Simulation summary

Q: What does DD-PBE0 give for Mg4ZnO5 (R-3m)?
A: The calculated minimum direct band gap is 6.439 eV.

Task: estimate the optB88-vdW result for TiTaSi (P4/nmm).
Answer: formation energy -0.47 eV per atom

Q: What does DFT-LDA give for Zn3AuIr2 (Cmmm)?
A: The formation energy is -0.25 eV per atom.

Task: estimate the GGA-PBEsol result for ordered In0.6Al0.4P (I-4m2).
Answer: electron effective mass m* 0.16 m0

Task: estimate the HSE12s result for PbSn2Si (P-6m2).
Answer: min. optical phonon freq. at Γ (imag. as negative) 23.21 cm⁻¹

Task: estimate the DFT-LDA result for V3P (Pm-3n).
Answer: electronic DOS in a window of about ±0.2 eV centered on the Fermi energy 0.671 states/eV per atom

Q: What does BEEF-vdW give for AlNi2Mg (P4/mmm)?
A: The V/N is 13.1 Å^3/atom.

Task: estimate the GGA-PBEsol result for BeZnPb2As4 (I-42m).
Answer: V/N 24.7 Å^3/atom

Task: estimate the HSE result for MoFeMn2O6 (R3) (remark: doubtful).
Answer: highest spin magnetic moment among all atomic sites 4.222 Bohr magnetons
When it is measured, the ordered moment is 3.8 μB (for Mn, 10 K, powder neutron diffraction).

Task: estimate the PET-OMat-S (machine-learned potential) result for Mg3TeS2 (Cmc2_1).
Answer: V/N 26.3 Å^3/atom

Task: estimate the HSE06+D3(BJ) result for HfSnPtS6 (P3m1).
Answer: V/N 20.0 Å^3/atom

Task: estimate the GGA-PBEsol result for RbGeH2 (C2).
Answer: min. optical phonon freq. at Γ (imag. as negative) 54.19 cm⁻¹, mean electronic dielectric constant ε∞ 3.686 and directionally averaged long-wavelength refractive index 1.920

Q: What does GGA-PBEsol give for Lu2Si2Se7 (C2/m)?
A: The V/N is 26.7 Å^3/atom.

Q: What does r²SCAN give for PoAlGaS4 (I-4)?
A: The mean electronic dielectric constant ε∞ is 6.216, the directionally averaged long-wavelength refractive index is 2.493 and the birefringence (ne − no) is -0.409.

Task: estimate the EAM (force field) result for Ag4Au (I4/m) (2.5 GPa).
Answer: V/N 16.5 Å^3/atom

Q: What does r2SCAN+D4 give for Be2CdZn3Te6 (P3m1)?
A: The electron effective mass m* is 0.15 m0.